Computed values

With PBEsol, we obtain for AgPt5 in Cmmm a heat of formation of 0.0 eV per atom.
Calculations on YLiCl4 in C2/m (+2% axial strain in the [010] direction) with HSE06+D3 yield a maximum first-shell Li–neighbour separation r_max of 2.649 Å and an avg. transverse strain εT of -0.542 %.
With PBEsol, we obtain for Ni3Sb in Pm-3m (remark: without LO-TO splitting) a highest Γ-point phonon frequency of 254 cm^-1.
Calculations on IrSnSe in P21/c with PBEsol yield a bulk modulus B0 of 135 GPa.
Calculations on MoNaCl6 in R-3 (+3% axial strain in the [0001] direction) with PBEsol yield an average DOS within approximately ±0.2 eV of the Fermi level of 0.688 states/eV per atom, a spin polarization ratio near the Fermi energy of 99.39 %, a largest local magnetic moment (spin contribution) of 0.729 μ_B, an E(ε) − E(0) of 1.048 meV atom⁻¹ and a uniaxial stress (tension positive) of 0.433 GPa.
Calculations on InGaBAs3 in Cm with RPA@r²SCAN yield a heat of formation of -0.2 eV per atom.
With rev-vdW-DF2, we obtain for AlCu6Mo in P4/mmm a calculated band gap Eg of 0.0 eV.
With HSE06, we obtain for Lu2O2Te in P-3m1 (-0.5% biaxial strain in the (10-10) plane) an atomic volume of 18 Å³/atom.
With r2SCAN, we obtain for In2AlGaNSb3 in Pmm2 (remark: doubtful: the cell and its end members may not have kept one structure) an energy relative to the composition-weighted average of In2Al2NSb3 and In2Ga2NSb3 in their Pmm2 forms of 37.30 meV atom⁻¹.
With LDA, we obtain for Cd5MgS6 in Cm a calculated band gap Eg of 1.1 eV.
Calculations on Ga2AlLi3O6 in C2/m with PBEsol (remark: without LO-TO splitting) yield a highest Γ-point phonon frequency of 603 cm^-1.
Calculations on Ba2Rh in Fm-3m with PBEsol yield an atomic volume of 33 Å³/atom.
Calculations on rhombohedral Al4C3 in R-3m (-0.5% uniaxial strain along [1-100]) with PBEsol yield a lowest zone-center optical phonon frequency (negative if imaginary) of 167.0 cm^-1, a directionally averaged lattice thermal conductivity κL at 300 K of 26.12 W m-1 K-1, a lattice contribution to the thermal conductivity normal to the c axis at 300 K of 27.18 W m-1 K-1, a c-axis κ_lat at 300 K of 23.99 W m-1 K-1 and a κl,avg (300 K, no isotope scattering) of 26.16 W m-1 K-1.
With PBEsol, we obtain for SnZn2Ti in P4/mmm a heat of formation of -0.2 eV per atom.
Calculations on Al8N5P3 in P3m1 with PET-OMat-S (machine-learned potential) yield a heat of formation of -0.9 eV per atom.
With PBEsol, we obtain for AuAsO4 in I-4 a calculated band gap Eg of 2.0 eV.
With r2SCAN, we obtain for MoAs in P-6m2 (-3% uniaxial strain along [0001], other dimensions held) an average DOS within approximately ±0.2 eV of the Fermi level of 0.456 states/eV per atom, an average vF of 5.368 10⁵ m/s, a free-carrier plasma energy averaged over all directions of 5.001 eV, a Drude plasma frequency for light polarized in the basal plane of 4.779 eV, a Drude plasma energy ħω_p along the c axis of 5.416 eV and a direction-averaged ρλ of 12.19 10⁻¹⁶ Ω m².
Calculations on ordered Zr0.25Ti0.75S2 in P1 with PBEsol yield a S-wave velocity of the polycrystalline material of 3.246 km/s and a Debye temperature ΘD from the average sound velocity of 412.1 K.
Calculations on Cu3Au-type Ir3Sc with HSE06 (remark: without LO-TO splitting) yield a highest Γ-point phonon frequency of 260 cm^-1.
Calculations on AgYSe2 in P-3m1 with PBEsol yield an atomic volume of 23 Å³/atom.
With MACE-MPA-0 (machine-learned potential), we obtain for Zr2ZnSi in P4/mmm an atomic volume of 18 Å³/atom.
With r2SCAN, we obtain for ordered Mg0.25Zn0.75Te in Amm2 a volumetric mass density of 4.836 g/cm3, a mean nearest-neighbour (NN) spacing of 2.658 Å, an a-axis lattice constant of 4.403 Å, a unit-cell edge length b of 10.62 Å, a unit-cell edge length c of 10.73 Å and a Te-site bond length averaged over the 4 nearest neighbours of 2.691 Å.
Measurements on unstrained SnSe2 (P-3m1) find a volume of 25.73 Å³/atom (diffraction). Calculations on 1T-tin diselenide (+4.5% axial strain in the [11-20] direction) with HSE06+D3(BJ) yield an atomic volume of 25 Å³/atom.
With r²SCAN+SOC, we obtain for Sn4AuPtMg2Ba4 in Imm2 a heat of formation of -0.7 eV per atom.